Simulation summary

[PBEsol+D3(BJ)] NaAgO2 (C2/m, No. 12) (remark: doubtful: it includes the strain energy of another functional's geometry): energy of formation = -0.8 eV/atom
[PBE] LaCo2Ge (R-3m, No. 166): mean Fermi velocity = 2.883 10⁵ m/s
[SevenNet-l3i5 (machine-learned potential)] ordered Ge0.25Si0.75O2 (C2, No. 5), neutral O vacancy (VO) (site 1 of 4), 24 atoms per supercell, pure elements as reference: defect formation energy = 5.1 eV
[PBE] ordered Hf0.5Ti0.5O2 (Pmn2_1, No. 31), (100)-oriented surface, 7.8 Å slab: electron affinity = 3.5 eV
[PBE] LaGa2 (P6/mmm), (11-20) surface, 10.7 Å film: density of states within about 0.2 eV of the Fermi level = 0.869 states/eV per atom
[PBEsol] magnesium metasilicate (C2/m, No. 12), (100)-oriented surface, 10.3 Å slab: mean distance to the nearest neighbour = 1.773 Å, distance between the film's outermost nuclei = 9.224 Å, shortest distance between two atoms = 1.623 Å
[PBE] TaNbO5 (Pmn2_1, No. 31), (100)-oriented surface, 7.7 Å slab (remark: doubtful: it includes the strain energy of another functional's geometry): surface energy = 0.6 J/m2
[PBE] boron nitride, ultrathin sheet: calculated widest gap near the Fermi level = 4.634 eV, calculated gap between filled and empty levels = 4.634 eV
[vdW-DF-C09] TaNbSSe3 (P3m1), Te substituting for Se (site 2 of 6), 1 in 18 (remark: doubtful): density of states within about 0.4 eV of the Fermi level = 0.687 states/eV per atom
[MACE-MPA-0 (machine-learned potential)] Pb3ZrTi2O9 (P4mm, No. 99), neutral Pb vacancy (VPb) (site 3 of 3), 30 atoms per supercell, pure elements as reference: defect formation energy = 4.1 eV
[r2SCAN] HInO2 (Pmn2_1, No. 31), (100)-oriented surface, 8.3 Å slab: calculated smallest direct gap = 2.011 eV; vs expt.: HInO2 (Pmn21): optical gap 3.7 eV (at an unstated temperature, by diffuse reflectance, on a powder)
[r²SCAN+D3(BJ)] ordered SnS1.5Se0.5 (P1, No. 1): calculated band gap = 2.0 eV